| crystal | space group | case | measured | functional | remark | result |
|---|---|---|---|---|---|---|
| Sc4TiN5 | C2/m | - | - | PBEsol+DMFT at 600 K | - | minimum of the magnetic-ion character at the VBM and at the CBM (DMFT, 0 if gapless or if the gap is set by a wide band) 0.00 % |
| CaIF | P4/nmm | - | - | r2SCAN meta-GGA | - | B0 19 GPa |
| Ca2PdSi | P21/m | - | - | r2SCAN meta-GGA | - | cell volume per atom 24.7 Å^3/atom |
| PrCrB4 | Pbam | - | - | r2SCAN meta-GGA | 4f moments left out | largest site-resolved magnetic moment 1.88 μ_B; magnetisation μ0M 0.00 T; magnitude of the spin polarisation of the Fermi-level density of states 0.00 %; energy gain of the FM state over the most stable alternative spin configuration -270 meV per magnetic atom |
| ScV2O4 | I41/amd | - | - | r2SCAN meta-GGA | - | ρ_calc 4.45 g/cc; E_compound − E_competing phases 34 meV/atom; atomization energy per atom 6.48 eV atom⁻¹; DOS(EF) 0.15 per eV per atom |
| Ti6PdIn | Pm-3 | (1 1 1) slab | - | r2SCAN meta-GGA | - | surface energy per unit area 1.91 J m⁻² |
| Y2FeRh3 | P63/mmc | (10-12) slab | - | r2SCAN meta-GGA | - | surface energy per unit area 1.65 J m⁻² |
| La2Hf2O7 pyrochlore | - | - | - | G0W0@r2SCAN, before the exciton | - | calculated fundamental gap from G0W0 without electron–hole interaction 6.45 eV |
| LiSrAs | Pnma | (1 0 0) slab | - | r2SCAN meta-GGA | - | surface energy per unit area 0.79 J m⁻² |
| CaZnSi2O6 clinopyroxene | - | - | volume = 11.18 Å³/atom (diffraction) | PBE0 | - | cell volume per atom 11.2 Å^3/atom |
| Ni3PtSi4 | P21/m | (0 0 1) slab, ISPIN = 1 | - | r2SCAN meta-GGA | - | work function 4.72 eV |
| Cs2PbO2 | P-1 | - | - | r2SCAN+rVV10 | - | ρ_calc 6.04 g/cc; E_compound − E_competing phases -15 meV/atom; atomization energy per atom 3.48 eV atom⁻¹ |
| TaZn2Al | P4/mmm | - | - | r2SCAN meta-GGA | - | calculated band-gap energy 0.00 eV |
| Y3Co4 | Immm | - | - | r2SCAN meta-GGA | - | largest site-resolved magnetic moment 1.54 μ_B; magnetisation μ0M 0.00 T; magnitude of the spin polarisation of the Fermi-level density of states 0.00 %; energy gain of the FM state over the most stable alternative spin configuration -48.6 meV per magnetic atom |
| SrCa3O4 | Cmmm | - | - | r2SCANh | - | calculated band-gap energy 4.84 eV |
| Tl2LaBr5 | Pnma | (0 0 1) slab | - | r2SCAN meta-GGA | - | surface energy per unit area 0.17 J m⁻² |